First-principles data

r2SCAN+D3(BJ) run on quartz-type GeO2, -1.5% (0001) biaxial strain finished: frequency of the lowest Γ-point optical mode (negative values denote imaginary frequencies) = 130.4 cm^-1, average electronic part of the relative permittivity = 3.023, n_avg (long-wavelength limit, mean over directions) = 1.739, birefringence (n_e − n_o) = 0.038 [lab value: unstrained GeO2 (P42/mnm): electronic permittivity 4.4 (along c); unstrained GeO2 (hexagonal, P3121): size of the birefringence 0.04; unstrained GeO2 (quartz, P3121): refractive index 1.735]